Relaxed structures from a DFT study of interstitial Ta in MgAl2O4 (Fd-3m)

They can include metastable forms and reference structures, such as a clean host or a free molecule. Learned potentials proposed many of the starting structures, and made any amorphous part.

A periodic cell (Al52Mg26O104Ta, charge +2, atomic moments summing to 2.3 μB), relaxed in r2SCAN:
183
Lattice="12.1271 4.0424 0 4.0424 0 12.1271 0 -12.1271 4.0424" pbc="T T T"
Mg 9.229 0.886 0.871
O 1.889 -2.116 1.907
O 9.992 -2.112 1.907
O 4.121 0.111 1.898
O 12.206 0.118 1.903
Al 2.009 -4.017 2.019
Al 8.093 -2.021 2.017
Al 6.026 -0.028 2.029
Al 12.114 2.01 2.018
O 3.925 -4.117 2.118
O 6.195 -1.884 2.115
O 7.971 0.041 2.131
O 10.07 2.131 2.14
Mg 7.853 2.253 2.419
Mg 3.008 -1.021 3.043
Mg 11.124 -1.017 3.043
Mg 7.057 -5.062 3.052
O 6.193 -8.216 3.918
O 3.897 -5.891 3.899
O 12.038 -5.945 3.917
O 2.112 -4.118 3.924
O 10.226 -4.14 3.929
O 7.987 -1.885 3.908
O 6.174 -0.108 3.925
O 11.992 2.117 3.915
Al 8.155 -8.042 3.99
Al 1.993 -5.998 4.033
Al 10.127 -6.039 4.039
Al 4.05 -4.026 4.048
Al 12.133 -4.044 4.026
Al 6.063 -2.018 4.047
O 2.049 -7.97 4.149
O 5.962 -3.913 4.15
O 12.254 -2.152 4.141
O 4.157 -2.12 4.14
Al 8.096 -0.023 4.111
O 1.885 0.105 4.148
Al 10.128 2.007 4.111
O 4.136 -10.118 4.156
O 10.024 -7.961 4.156
O 8.22 -6.157 4.161
O 10.011 0.092 4.179
O 8.228 1.876 4.218
Mg 4.265 -7.691 4.274
Mg 9.109 -3.004 5.04
Mg 5.062 1.025 5.047
Mg 0.981 -11.13 5.06
Mg 13.123 1.021 5.06
O 5.926 -10.23 5.938
O 8.229 -7.946 5.936
O 1.907 -6.181 5.948
O 4.158 -3.919 5.947
O 12.246 -3.943 5.928
O 5.955 -2.121 5.944
O 10.024 -6.15 5.956
O 8.203 0.094 5.992
O 10.008 1.9 5.994
Al 3.964 -10.164 6.109
Al 1.975 -8.081 6.105
Ta 6.061 -8.01 6.133
Al 10.14 -8.043 6.076
Al 8.146 -5.959 6.089
Al 6.063 -4.03 6.065
Al 4.04 -2.015 6.055
Al 12.129 -2.019 6.07
Al 10.117 -0.011 6.091
Al 14.137 4.034 6.063
O 2.094 -10 6.184
O 3.893 -8.221 6.198
O 11.995 -8.221 6.171
O 6.246 -5.898 6.241
O 8 -4.097 6.184
O 2.124 -1.912 6.163
O 10.23 -1.918 6.181
O 3.921 -0.108 6.155
O 12.026 -0.119 6.177
Mg 3.055 -5.066 7.052
Mg 11.123 -5.027 7.095
Mg 7.07 -1.031 7.086
O 3.9 -9.996 7.99
O 2.102 -8.198 7.993
O 10.211 -8.202 7.976
O 8.007 -5.91 8.002
O 6.186 -4.109 7.995
O 3.92 -1.916 7.963
O 12.023 -1.921 7.978
O 10.235 -0.119 7.99
Al 1.987 -10.117 8.11
Al 12.111 -8.09 8.099
Al 8.095 -4.011 8.108
Al 10.113 -2.022 8.101
Al 4.023 -0.013 8.062
Al 12.139 -0.013 8.085
Al 14.15 2.012 8.072
Al 3.984 -8.069 8.181
O 5.895 -7.912 8.247
O 4.138 -6.157 8.228
O 12.215 -6.179 8.201
Al 6.072 -5.984 8.165
O 10.004 -3.919 8.215
O 8.204 -2.113 8.218
O 5.931 0.083 8.172
O 14.045 0.098 8.184
O 12.242 1.9 8.2
Mg 9.075 -7.092 9.096
Mg 5.043 -3.014 9.094
Mg 13.114 -3.036 9.118
Mg 9.105 0.992 9.087
O 4.142 -7.978 10.042
O 12.22 -7.986 9.999
O 5.961 -6.163 10.04
O 14.012 -6.181 10.003
O 8.195 -3.919 10.02
O 9.993 -2.127 10.015
O 4.119 0.088 9.976
O 12.251 0.101 10.016
O 14.038 1.89 10.01
Al 8.081 -10.106 10.129
Al 6.072 -8.087 10.116
Al 4.049 -6.064 10.124
Al 12.104 -6.072 10.118
Al 10.097 -4.045 10.122
Al 8.084 -2.017 10.117
Al 6.028 -0.035 10.076
Al 14.177 -0.034 10.068
Al 12.153 1.995 10.089
O 6.175 -9.996 10.223
O 7.974 -8.202 10.242
O 10.196 -5.966 10.235
O 3.954 -4.16 10.204
O 12.004 -4.16 10.238
O 6.165 -1.91 10.226
O 14.266 -1.94 10.207
O 7.957 -0.085 10.223
O 10.245 2.115 10.221
Mg 3.003 -9.106 11.123
Mg 11.118 -9.096 11.14
Mg 7.087 -5.044 11.141
Mg 11.111 -1.018 11.118
Mg 15.159 3.025 11.106
O 14.242 -8.208 12.01
O 3.946 -5.97 12.018
O 12 -5.967 12.031
O 10.203 -4.159 12.035
O 7.962 -1.897 12.025
O 14.32 -0.177 11.953
O 6.156 -0.089 12.009
Al 6.032 -10.135 12.094
O 7.962 -10.001 12.054
O 6.177 -8.215 12.05
Al 8.068 -8.101 12.137
Al 10.098 -6.067 12.135
Al 4.071 -4.063 12.108
Al 12.112 -4.049 12.144
Al 14.166 -2.056 12.11
Al 6.05 -2.014 12.13
Al 8.051 -0.011 12.113
Al 10.103 1.964 12.074
O 12.028 2.131 12.124
O 4.118 -10.234 12.214
O 5.954 -3.919 12.242
O 4.124 -2.137 12.244
O 9.963 0.112 12.232
O 9.97 -7.999 12.269
O 8.18 -6.202 12.268
O 14.025 -3.94 12.251
O 12.24 -2.113 12.25
Mg 5.054 -7.074 13.135
Mg 13.148 -7.074 13.125
Mg 9.099 -3.011 13.135
O 5.876 -10.286 13.972
O 9.993 -6.186 14.045
Al 4.002 -10.129 14.115
Al 10.138 -8.085 14.123
Al 8.071 -5.998 14.129
O 12.229 -3.929 14.052
O 8.194 -7.979 14.193
O 6.155 -5.925 14.246
Al 14.141 -4.036 14.153
O 3.945 -8.203 14.258
O 12.042 -8.217 14.264
O 14.247 -5.951 14.261
Mg 6.935 -9.246 15.033

A periodic cell (Al52Mg26O104Ta, charge +4, atomic moments summing to 0.8 μB), relaxed in r2SCAN with forces of up to 0.12 eV/Å left:
183
Lattice="12.1271 4.0424 0 4.0424 0 12.1271 0 -12.1271 4.0424" pbc="T T T"
Mg 9.086 1.049 1.023
O 10.028 -2.166 1.895
O 1.911 -2.101 1.911
O 4.143 0.112 1.915
O 12.238 0.133 1.914
Al 2.02 -4.03 2.023
Al 8.097 -2.011 2.046
Al 6.083 -0.005 2.026
Al 12.142 2.023 2.005
O 3.923 -4.148 2.147
O 6.195 -1.917 2.142
O 8 -0.111 2.137
O 10.247 2.176 2.122
Mg 7.051 -5.037 3.042
Mg 3.045 -1.021 3.044
Mg 11.106 -0.988 3.005
O 6.147 -8.197 3.936
O 3.917 -5.956 3.939
O 10.242 -4.162 3.932
O 2.113 -4.148 3.934
O 7.996 -1.914 3.942
O 6.187 -0.109 3.93
O 12.036 2.161 3.904
Al 8.047 -8.084 4.04
Al 10.024 -6.078 4.016
Al 2.034 -6.036 4.012
Al 12.127 -4.022 3.969
Al 8.094 0.004 4.044
Al 10.099 2.035 4.036
O 1.89 -7.976 4.138
O 9.969 -7.975 4.142
O 8.158 -6.169 4.142
O 12.032 -5.954 4.088
Al 4.036 -4.034 4.055
O 12.214 -2.147 4.137
Al 6.071 -2.021 4.054
O 10.015 0.132 4.144
O 8.201 1.925 4.146
O 4.139 -10.223 4.164
O 5.944 -3.928 4.164
O 4.15 -2.123 4.165
O 1.894 0.14 4.165
Mg 1.208 -11.255 4.913
Mg 5.062 -7.056 5.046
Mg 5.081 1.007 5.043
Mg 13.156 1.044 5.042
Mg 9.102 -3.051 5.066
O 1.88 -6.173 5.938
O 9.925 -6.189 5.926
O 10.009 1.939 5.941
O 5.947 -10.214 5.964
Al 4.073 -10.127 6.043
Al 10.026 -8.097 6.05
Al 2.093 -8.046 5.972
O 8.156 -7.978 5.955
O 12.256 -3.959 6.031
O 4.132 -3.93 5.962
O 5.943 -2.131 5.96
Al 12.113 -1.884 5.958
O 8.203 0.131 5.957
Al 10.095 0.052 6.042
Al 8.06 -6.055 6.071
Al 6.04 -4.042 6.069
Al 4.042 -2.019 6.064
Al 2.047 -0.006 6.089
O 2.038 -9.977 6.174
O 3.909 -8.189 6.192
O 12.031 -8.004 6.185
O 6.159 -5.957 6.189
Mg 11.737 -5.903 6.222
O 7.965 -4.147 6.188
O 2.123 -1.878 6.174
O 10.215 -1.877 6.164
O 3.931 -0.071 6.178
O 12.023 -0.067 6.176
Mg 7.072 -1.01 7.046
Mg 7.063 -9.097 7.086
Mg 3.011 -5.049 7.088
O 11.983 -1.964 7.911
O 3.914 -9.97 7.965
O 1.991 -8.189 7.999
O 10.236 -8.171 7.972
O 7.962 -5.946 7.991
O 6.149 -4.156 7.986
O 3.922 -1.897 7.972
O 10.233 -0.074 7.968
Al 2.09 -10.165 8.084
Al 4.101 -8.068 8.073
Al 12.118 -8.132 8.1
Al 6.055 -6.054 8.087
Al 8.031 -4.058 8.067
Ta 12.021 -3.928 8.08
Al 9.991 -1.887 8.076
Al 4.076 -0.033 8.114
Al 12.141 0.067 8.095
Al 14.144 2.042 8.091
O 5.935 -7.985 8.229
O 4.133 -6.188 8.202
O 12.242 -6.028 8.169
O 10.066 -3.904 8.237
O 8.187 -2.153 8.175
O 5.989 0.087 8.207
O 14.022 0.128 8.185
O 12.236 1.946 8.191
Mg 9.103 -7.053 9.089
Mg 5.045 -3.011 9.084
Mg 9.101 1.045 9.098
O 3.971 -7.981 9.991
O 12.241 -7.938 9.98
O 5.917 -6.197 10.008
O 14.03 -6.067 9.994
O 8.18 -3.95 9.976
Mg 13.995 -3.647 9.951
O 9.996 -2.138 9.983
O 4.187 0.081 10.048
O 12.223 0.125 9.979
O 14.025 1.928 9.99
Al 8.088 -10.083 10.097
Al 6.081 -8.085 10.128
Al 4.06 -5.977 10.123
O 12.054 -4.169 10.132
Al 8.077 -2.025 10.108
Al 6.114 -0.038 10.084
Al 14.135 0.031 10.104
Al 12.116 2.043 10.113
O 6.156 -9.979 10.224
O 7.975 -8.175 10.216
Al 12.101 -6.124 10.2
O 10.229 -5.923 10.232
O 3.938 -4.107 10.226
Al 9.992 -4.031 10.206
O 6.202 -1.942 10.198
O 8.026 -0.136 10.188
O 10.208 2.145 10.22
O 14.276 -1.834 10.25
Mg 11.106 -9.081 11.124
Mg 7.042 -5.059 11.119
Mg 11.14 -1.015 11.112
Mg 15.141 3.018 11.126
Mg 3.177 -9.283 11.257
O 7.984 -9.979 12.01
O 6.154 -8.202 12.016
O 14.267 -8.149 12.018
O 3.939 -5.925 12.032
O 12.031 -5.925 12.036
O 10.244 -4.13 12.029
O 8.018 -1.952 12.002
O 6.279 -0.192 11.953
O 14.262 -0.06 12.039
O 12.006 2.141 12.02
Al 8.088 -8.066 12.123
Al 4.047 -4.006 12.135
O 14.046 -3.942 12.085
Al 6.099 -2.055 12.112
Al 8.146 -0.035 12.105
Al 10.11 2.023 12.125
Al 6.11 -10.126 12.154
O 10.002 -7.95 12.233
O 8.192 -6.149 12.229
Al 10.087 -6.067 12.161
Al 12.117 -4.03 12.209
O 5.955 -3.925 12.244
O 12.253 -2.147 12.248
Al 14.164 -1.933 12.161
O 10.016 0.107 12.245
O 4.237 -10.291 12.328
O 4.173 -2.091 12.252
Mg 5.061 -7.059 13.133
Mg 13.134 -7.083 13.175
Mg 9.096 -3.029 13.18
O 8.191 -7.955 14.024
O 9.989 -6.153 14.039
O 12.283 -3.954 14.049
O 5.987 -10.246 14.091
Al 8.078 -6.051 14.149
Al 4.088 -10.16 14.191
O 3.952 -8.236 14.246
Al 10.095 -8.076 14.154
Al 14.171 -4.052 14.155
O 11.997 -8.18 14.265
O 14.3 -5.961 14.267
O 6.163 -5.946 14.261
Mg 7.11 -9.083 15.144

A periodic cell (Al24Mg12O48Ta, charge -1), relaxed in r2SCAN with forces of up to 0.26 eV/Å left:
85
Lattice="-8.0847 -4.0424 4.0424 -4.0424 4.0424 8.0847 -4.0424 8.0847 -4.0424" pbc="T T T"
Al -4.101 6.117 -1.963
Al -6.072 8.126 -1.961
O -5.99 6.228 -1.847
Al -2.178 4.192 -1.688
O -9.948 3.863 -0.056
Al -8.066 3.997 0.033
Al -6.072 6.025 0.033
O -4.17 6.202 -0.049
Al -2.053 2.079 0.065
O -6.187 4.127 0.101
O -7.968 5.92 0.14
O -5.961 8.007 0.082
O -3.912 1.866 0.166
Mg -7.107 0.793 0.997
Mg -7.212 9.299 0.959
Mg -11.066 5.009 1.085
O -7.998 4.125 1.917
O -6.203 5.924 1.91
O -3.897 0.089 1.958
O -2.135 1.899 1.988
O -10.317 2.002 2.01
Al -4.107 1.978 2.005
O -4.262 3.784 2.028
Al -6.1 3.949 2
Al -10.077 8.071 2.026
O -6.017 1.996 2.084
Al -8.069 6.021 2.054
O -9.95 6.185 2.144
O -12.269 3.973 2.2
O -8.066 7.99 2.154
O -8.446 0.191 2.28
Mg -5.73 7.785 2.266
Mg -4.998 -1.024 3.071
Mg -9.026 2.975 3.088
O -6.09 3.797 3.846
O -4.239 2.17 3.877
O -9.968 7.992 3.944
O -8.18 -1.926 4.011
Al -6.105 1.965 3.984
Al -4.166 4.102 4.019
O -8.185 6.191 3.958
Al -8.131 0.029 4.096
Al -12.058 4.059 4.07
O -10.157 4.167 4.137
Al -10.061 6.068 4.063
Al -8.103 8.095 4.135
O -10.057 -0.048 4.208
O -6.165 0.064 4.161
O -7.937 1.887 4.224
O -11.961 5.967 4.165
O -6.232 8.251 4.213
O -7.997 10.004 4.227
Mg -6.893 5.113 5.026
Mg -11.107 9.083 5.107
Mg -11.224 1.144 5.363
O -11.93 4.161 5.95
O -7.912 0.09 5.998
O -6.091 1.861 5.954
Al -9.953 4.047 6.049
O -10.129 5.952 5.956
Al -14.007 7.914 6.041
O -8.074 8.29 6.046
Al -7.98 2.043 6.09
O -9.783 2.203 6.117
Al -11.999 6.009 6.128
O -3.712 3.855 6.15
O -8.01 3.96 6.163
O -13.944 5.975 6.212
O -12.154 7.859 6.193
O -6.236 6.412 6.32
Mg -9.076 -0.998 7.089
Mg -5.082 2.984 7.141
Mg -9.044 7.028 7.148
O -11.818 1.753 7.251
O -9.817 4.007 7.912
O -8.12 2.131 8.003
O -12.207 6.141 8.028
Al -10.102 2.094 8.104
Al -7.993 4.041 8.07
O -10.221 0.073 8.223
O -6.114 4.182 8.243
Al -14.131 6.066 8.2
Ta -12.803 2.705 8.526
O -9.961 1.675 10.163
Al -11.787 1.652 10.383

A periodic cell (Al52Mg26O104Ta, charge -1), relaxed in r2SCAN with forces of up to 0.19 eV/Å left:
183
Lattice="12.1271 4.0424 0 4.0424 0 12.1271 0 -12.1271 4.0424" pbc="T T T"
Mg 9.061 0.869 0.973
O 1.942 -2.133 1.924
O 12.281 0.107 1.904
Al 2.06 -4.041 2.022
O 4.039 0.227 1.952
Al 12.141 1.99 2.014
O 3.963 -4.155 2.128
O 10.257 -2.345 2.12
O 10.218 2.069 2.115
O 5.851 -1.677 2.233
Al 5.904 0.153 2.25
O 7.733 0.211 2.234
Al 8.434 -2.387 2.278
Mg 3.058 -1.032 3.049
Mg 7.052 -5.144 3.081
Mg 11.186 -0.983 3.07
O 6.15 -8.202 3.922
O 3.935 -5.962 3.94
O 2.138 -4.157 3.942
O 12.022 2.088 3.937
O 12.082 -6.015 3.976
O 10.299 -4.246 4.019
Al 4.046 -4.047 4.042
Al 6.011 -1.989 4.046
O 7.968 -1.904 3.978
Al 8.037 0.042 4.046
Al 10.106 1.995 4.03
Al 6.035 -10.065 4.098
Al 8.098 -8.119 4.056
Al 2.023 -6.06 4.07
Al 10.153 -6.122 4.078
Al 12.156 -4.073 4.091
O 5.953 -3.922 4.127
O 6.117 -0.062 4.109
O 9.969 0.101 4.149
O 4.107 -10.178 4.156
O 1.912 -7.96 4.21
O 10.015 -8.025 4.163
O 8.219 -6.24 4.171
O 4.109 -2.149 4.214
O 12.255 -2.128 4.203
O 1.925 0.093 4.162
O 8.199 1.95 4.202
Mg 1.049 -11.159 5.104
Mg 5.028 -7.093 5.07
Mg 9.145 -3.075 5.072
Mg 13.153 1.002 5.072
Mg 4.962 1.076 5.122
O 5.823 -10.111 5.994
O 8.198 -8.019 5.963
O 10.014 -6.236 5.979
O 1.9 -6.139 5.99
Al 6.069 -4.063 6.038
O 4.161 -3.964 5.96
O 12.223 -3.914 6.001
O 5.947 -2.159 5.957
O 8.198 0.13 5.981
O 9.989 1.899 5.98
Al 3.948 -10.022 6.074
Al 10.112 -8.151 6.063
Al 1.979 -8.037 6.148
Al 8.1 -6.105 6.055
O 6.188 -5.977 6.139
O 7.983 -4.187 6.138
Al 4.038 -2.043 6.082
Al 12.128 -2.012 6.098
Al 2.025 -0.009 6.069
Al 10.085 0.011 6.07
O 2.072 -9.945 6.214
O 12.03 -8.244 6.178
O 3.871 -8.143 6.211
O 2.132 -1.915 6.189
O 10.199 -1.882 6.194
O 3.923 -0.121 6.199
O 11.983 -0.088 6.197
Mg 7.063 -1.021 7.04
Mg 7.074 -9.125 7.081
Mg 3.048 -5.062 7.113
Mg 11.135 -5.094 7.092
O 7.973 -5.982 7.945
O 6.186 -4.175 7.935
O 3.88 -9.955 8.002
O 10.226 -8.249 7.966
Al 8.072 -4.067 8.046
O 3.947 -1.909 7.975
O 12.002 -1.893 7.993
Al 1.984 -10.08 8.124
O 2.076 -8.147 8.056
Al 4.003 -8.056 8.123
Al 12.144 -8.129 8.08
Al 6.076 -6.087 8.061
O 9.965 -3.97 8.149
Al 10.09 -2.073 8.068
O 10.2 -0.099 8.115
Al 4.044 -0.008 8.092
Al 12.169 0.02 8.079
Al 14.151 2.047 8.082
O 5.95 -7.989 8.192
O 4.205 -6.171 8.175
O 12.229 -6.249 8.181
O 8.171 -2.153 8.157
O 5.98 0.111 8.181
O 14.058 0.152 8.17
O 12.241 1.937 8.186
Mg 9.064 -7.14 9.041
Mg 5.122 -3.008 9.05
Mg 8.957 1.157 8.986
Mg 13.045 -2.944 9.318
O 8.164 -3.973 9.944
O 9.946 -2.175 9.947
O 4.154 -7.962 10.012
O 12.248 -8.022 9.993
O 5.985 -6.176 9.986
O 14.028 -6.198 10.017
O 4.205 0.065 9.996
O 12.262 0.168 9.964
O 14.064 1.95 9.972
Al 8.058 -10.078 10.091
Al 6.045 -8.073 10.102
Al 12.087 -6.137 10.101
Al 4.101 -6.021 10.097
O 11.924 -4.338 10.101
Al 10.075 -4.136 10.068
Al 8.084 -2.081 10.099
O 14.43 -1.815 10.099
Al 6.104 -0.017 10.085
Al 14.225 0.033 10.08
Al 12.169 2.04 10.112
O 6.141 -9.972 10.216
O 7.946 -8.183 10.215
O 10.169 -6.095 10.188
O 4.058 -4.103 10.185
O 6.223 -1.895 10.196
O 8.106 -0.111 10.211
O 10.202 2.021 10.225
Mg 10.423 -0.331 10.341
Mg 3.007 -9.078 11.128
Mg 11.112 -9.095 11.113
Mg 7.099 -5.07 11.122
Mg 15.196 3.003 11.13
O 12.413 -2.314 11.23
O 10.077 -4.314 11.925
O 14.415 0.023 11.934
O 7.896 -9.94 11.961
O 6.127 -8.179 12.026
O 14.26 -8.187 12.031
O 11.981 -5.99 12.023
O 3.951 -5.924 12.015
O 7.98 -1.904 12.018
O 6.201 -0.1 11.993
O 12 2.14 12.025
Al 6.018 -10.086 12.108
Al 8.028 -8.067 12.126
Al 10.075 -6.134 12.101
Al 4.114 -4.021 12.094
Al 12.033 -4.02 12.11
Al 6.108 -2.024 12.141
Al 14.12 -1.931 12.117
O 4.149 -10.231 12.244
O 6.006 -3.93 12.241
O 4.232 -2.107 12.239
Al 8.052 0.019 12.179
O 9.958 -8.038 12.255
O 8.156 -6.22 12.257
O 14.03 -3.938 12.276
O 9.924 0.183 12.267
Ta 11.463 -1.357 12.52
Mg 9.232 -3.014 13.109
Mg 5.014 -7.057 13.162
Mg 13.133 -7.06 13.156
O 6.006 -10.255 14.026
O 8.177 -8.012 14.047
O 9.977 -6.214 14.04
Al 4.108 -10.179 14.194
Al 10.084 -8.104 14.151
Al 8.081 -6.068 14.155
Al 14.288 -4.191 14.152
O 4.038 -8.299 14.298
O 11.991 -8.209 14.255
O 14.361 -6.068 14.292
O 6.174 -5.962 14.278
O 12.449 -4.203 14.267
Mg 7.023 -9.073 15.178

A periodic cell (Al24Mg12O48Ta, charge +5), relaxed in r2SCAN with forces of up to 0.13 eV/Å left:
85
Lattice="-8.0847 -4.0424 4.0424 -4.0424 4.0424 8.0847 -4.0424 8.0847 -4.0424" pbc="T T T"
Al -4.103 6.013 -2.053
Al -2.067 4.01 -1.962
Al -6.105 8.054 -2
O -5.975 6.153 -1.89
O -9.996 3.884 -0.091
O -4.153 6.158 -0.1
O -5.992 7.935 -0.08
Al -2.06 1.989 0.036
Al -8.106 3.991 -0.045
Al -6.081 6.026 0
O -6.217 4.115 0.148
O -7.991 5.88 0.148
O -3.968 1.938 0.165
Mg -7.087 1.007 1.038
Mg -11.121 5 1.03
Mg -7.113 9.069 1.024
O -10.312 1.775 1.79
O -2.169 1.881 1.942
O -3.983 0.114 1.974
Al -6.065 3.997 1.996
O -6.177 5.911 2.01
Al -8.09 6.027 1.988
Al -10.026 7.973 2.011
Al -4.056 2.014 2.066
O -12.233 3.88 2.14
O -7.983 4.112 2.134
O -9.973 6.114 2.146
O -8.181 7.896 2.149
O -8.206 -0.107 2.172
O -5.983 2.128 2.183
O -4.208 3.926 2.22
Mg -9.313 2.865 2.796
Mg -4.959 7.209 2.807
Mg -5.067 -1.047 3.073
O -9.999 7.931 3.906
O -8.213 -1.977 3.981
Al -8.101 -0.157 4.003
O -9.974 -0.086 3.986
Al -6.029 1.982 4.023
O -4.197 2.149 3.99
Al -12.219 4.017 3.993
O -6.148 3.978 4.031
O -8.127 6.011 3.983
Al -10.138 6.068 4.04
Al -4.013 4.008 4.084
O -11.982 5.892 4.096
O -6.194 7.997 4.124
Al -8.112 8.093 4.051
O -7.999 9.944 4.093
O -6.245 0.117 4.186
O -8.001 2.173 4.164
O -9.897 4.131 4.18
Al -7.985 4.195 4.297
Mg -6.176 5.94 4.398
Mg -11.205 0.941 5.065
Mg -11.064 9.024 5.126
O -11.933 4.181 5.828
O -8.015 0.007 5.947
O -10.226 5.978 5.933
O -8.021 8.152 5.934
O -6.147 1.86 5.982
O -3.936 4.147 5.951
Al -12.131 6.079 6.03
O -8.198 3.97 6.124
Al -10.145 4.129 6.108
O -14.032 6.132 6.14
Al -14.16 8.069 6.084
Ta -8.119 1.92 6.201
O -10.093 2.124 6.225
O -12.265 7.953 6.154
O -5.952 6.179 6.252
Mg -9.175 -1.106 7.144
Mg -5.049 3.083 7.107
Mg -9.106 7.056 7.08
O -10.004 3.924 7.97
Al -14.18 6.011 8.023
O -12.259 6.122 7.964
O -8.206 2.152 8.098
O -10.229 0.165 8.191
O -12.181 1.929 8.21
Al -10.257 2.057 8.192
Al -8.111 4.138 8.197
O -6.239 4.125 8.225
O -10.272 1.922 10.027
Al -12.142 1.988 10.204

A periodic cell (Al52Mg26O104Ta, charge +5), relaxed in r2SCAN:
183
Lattice="12.1271 4.0424 0 4.0424 0 12.1271 0 -12.1271 4.0424" pbc="T T T"
Mg 9.084 1.046 1.031
O 1.915 -2.124 1.913
O 9.964 -2.113 1.928
O 4.161 0.101 1.918
O 12.231 0.146 1.925
Al 2.013 -4.019 2.027
Al 6.062 0.009 2.021
Al 12.134 2.08 2.039
O 3.923 -4.141 2.12
Al 8.048 -2.023 2.053
O 7.97 -0.11 2.125
O 10.225 2.164 2.112
O 6.16 -1.911 2.162
Mg 7.053 -5.04 3.017
Mg 3.035 -1.011 3.029
Mg 11.113 -0.997 3.019
O 6.172 -8.198 3.912
O 12.003 -5.965 3.903
O 10.194 -4.165 3.909
O 12.024 2.169 3.925
Al 8.075 -8.076 4.028
Al 1.982 -6.099 3.988
Al 10.089 -6.065 4.018
O 3.917 -5.935 3.952
O 2.135 -4.154 3.97
Al 12.097 -4.065 4.017
Al 4.023 -4.048 3.977
Al 6.066 -2.002 4.041
O 7.96 -1.906 3.965
O 6.181 -0.115 3.958
Al 8.112 0.043 3.988
Al 10.12 2.062 4.01
O 4.156 -10.215 4.15
O 1.883 -8.014 4.095
O 9.976 -7.958 4.136
O 8.168 -6.152 4.141
O 12.197 -2.155 4.109
O 10.026 0.149 4.108
O 8.21 1.961 4.112
O 5.91 -3.925 4.192
O 4.146 -2.157 4.197
O 1.922 0.099 4.167
Mg 0.994 -11.1 5.049
Mg 5.063 -7.082 5.016
Mg 9.093 -3.057 5.04
Mg 13.121 1.053 5.035
Mg 5.037 0.981 5.051
O 8.17 -7.946 5.947
O 1.807 -6.289 5.853
O 9.966 -6.152 5.943
O 12.194 -3.97 5.93
O 8.284 0.206 5.854
O 10.042 1.946 5.926
O 5.944 -10.21 5.956
Al 4.038 -10.143 6.025
Al 1.976 -8.144 6.003
Al 10.102 -8.063 6.05
Al 8.088 -6.059 6.029
Al 6.07 -4.044 6.03
Al 12.064 -2.063 6.008
Al 4.019 -1.992 6.035
Al 10.145 0.04 5.993
O 5.948 -2.125 6.067
O 2.13 -10.002 6.176
O 3.925 -8.184 6.152
O 12.017 -8.158 6.176
O 6.143 -5.926 6.19
O 7.928 -4.129 6.219
O 4.146 -3.912 6.195
O 2.148 -1.925 6.218
O 10.181 -1.891 6.156
O 3.943 -0.139 6.22
O 12.053 -0.119 6.173
Mg 2.802 -5.156 6.808
Mg 7.226 -0.861 6.848
Mg 7.067 -9.083 7.044
Mg 11.104 -5.078 7.067
O 12.02 -1.881 7.943
O 10.159 -0.1 7.937
O 3.927 -10.047 7.955
O 2.166 -8.167 7.964
Al 4.026 -8.245 7.978
O 10.22 -8.16 7.958
Al 6.106 -6.069 8.03
O 7.936 -5.909 7.993
O 4.019 -2.039 8.049
Al 2.004 -10.135 8.078
Al 12.121 -8.065 8.084
O 5.986 -4.078 8.051
Al 8.154 -4.043 8.093
Al 10.085 -1.999 8.055
Al 4.041 0.048 8.104
Al 12 0 8.059
Al 14.105 2.068 8.097
O 5.872 -7.929 8.183
O 12.248 -6.154 8.203
O 4.128 -5.856 8.181
O 9.996 -3.893 8.167
O 8.049 -2.115 8.168
O 5.98 -0.032 8.171
O 14.354 0.121 8.232
O 12.259 1.858 8.164
Al 4.146 -3.854 8.332
Mg 5.978 -2.112 8.434
Mg 13.068 -3.07 9.04
Mg 9.122 -7.05 9.077
Mg 9.072 1.039 9.089
O 4.104 -8.049 9.939
O 9.982 -2.101 9.947
O 12.245 0.092 9.934
O 12.25 -7.965 10.008
O 5.991 -6.182 9.986
O 14.047 -6.179 9.993
O 8.201 -3.899 9.967
O 4.178 0.121 9.976
O 14.02 1.925 9.993
Al 8.151 -10.069 10.058
Al 6.16 -8.169 10.069
Al 14.136 -8.079 10.103
Al 12.121 -6.057 10.107
Al 10.116 -4.028 10.105
Al 12.095 2.051 10.104
O 6.189 -10.017 10.179
O 7.991 -8.181 10.176
Ta 4.025 -6.143 10.215
O 10.215 -5.929 10.201
O 3.943 -4.098 10.154
O 12.01 -4.134 10.216
Al 8.123 -1.986 10.179
O 14.191 -1.903 10.224
O 7.995 -0.087 10.232
Al 6.089 0.046 10.18
Al 14.066 0.08 10.157
O 10.216 2.131 10.194
O 6.211 -1.868 10.27
Mg 11.124 -9.077 11.117
Mg 7.117 -4.975 11.136
Mg 11.084 -0.99 11.101
Mg 15.164 3.07 11.103
Mg 2.962 -9.165 11.184
O 6.148 -8.179 11.948
O 7.968 -9.986 11.975
O 14.291 -8.21 12.043
O 12.02 -5.934 12.008
O 10.201 -4.135 12.004
O 7.994 -1.903 12.042
O 6.19 -0.08 12.045
O 14.282 -0.104 12.005
O 12.017 2.125 11.998
Al 6.089 -10.102 12.104
Al 8.1 -8.066 12.115
Al 10.101 -6.051 12.116
O 3.954 -5.917 12.109
Al 12.098 -4.034 12.125
Al 6.074 -1.99 12.138
Al 8.102 0.009 12.144
O 4.198 -10.227 12.205
O 9.991 -7.963 12.224
O 8.182 -6.165 12.217
Al 4.049 -3.903 12.208
O 5.921 -3.92 12.229
O 14.042 -3.868 12.216
O 4.15 -2.077 12.244
O 12.189 -2.102 12.244
Al 14.015 -1.984 12.227
O 10.003 0.119 12.243
Mg 13.114 -7.068 13.136
Mg 9.108 -3.022 13.149
Mg 5.122 -7.133 13.219
O 5.975 -10.218 13.987
O 8.173 -7.965 14.016
O 9.979 -6.161 14.029
O 12.222 -3.92 14.025
Al 4.039 -10.102 14.144
Al 10.096 -8.074 14.136
Al 8.086 -6.058 14.132
Al 14.129 -4.046 14.149
O 3.912 -8.205 14.229
O 12.006 -8.196 14.233
O 14.257 -5.95 14.215
O 6.174 -5.926 14.252
Mg 7.092 -9.115 15.144
Al 10.107 -10.103 16.163
